Calculated properties

* ZnAl2B6 (zinc aluminum boride) (P63/mmc): SevenNet-0 (machine-learned potential) ΔE_f 0.1 eV atom⁻¹
* Zr-Fe-Zn compound Zr2FeZn3 (P63/mmc): r²SCAN (remark: doubtful) ΔE_f -0.3 eV atom⁻¹
* full-Heusler VCo2Ga: r²SCAN ΔE_f -0.3 eV atom⁻¹ [measured: formation enthalpy = -113 kJ/mol (at 298 K, by direct synthesis calorimetry)]
* Ga2TiO5 (gallium titanium oxide) (Cmcm): SevenNet-l3i5 (machine-learned potential) ΔE_f -2.3 eV atom⁻¹
* KLaHf2O6 (potassium lanthanum hafnium oxide) (Amm2): DFT-LDA (remark: doubtful: it includes the strain energy of another functional's geometry) ΔE_f -3.7 eV atom⁻¹
* Ca-Cu-Au-Sn compound CaCuAuSn2 (P-1): SevenNet-0 (machine-learned potential) ΔE_f -0.4 eV atom⁻¹
* CH6F6N3P (R-3m): r²SCAN+D3(BJ) ΔE_f -1.5 eV atom⁻¹
* BaCrFeP2O8 (R3): GGA-PBEsol ΔE_f -2.2 eV atom⁻¹
* BaBi2Ga2O7 (R32): SCAN+rVV10 (remark: doubtful: it includes the strain energy of another functional's geometry) ΔE_f -1.9 eV atom⁻¹
* Ta-W-Sn compound TaW2Sn (Ama2): SevenNet-0 (machine-learned potential) ΔE_f 0.0 eV atom⁻¹
* HfSnPtS6 (hafnium tin platinum sulfide) (P3m1): rev-vdW-DF2 ΔE_f -0.9 eV atom⁻¹
* In5P2As2Sb (R3m): GGA-PBEsol ΔE_f -0.1 eV atom⁻¹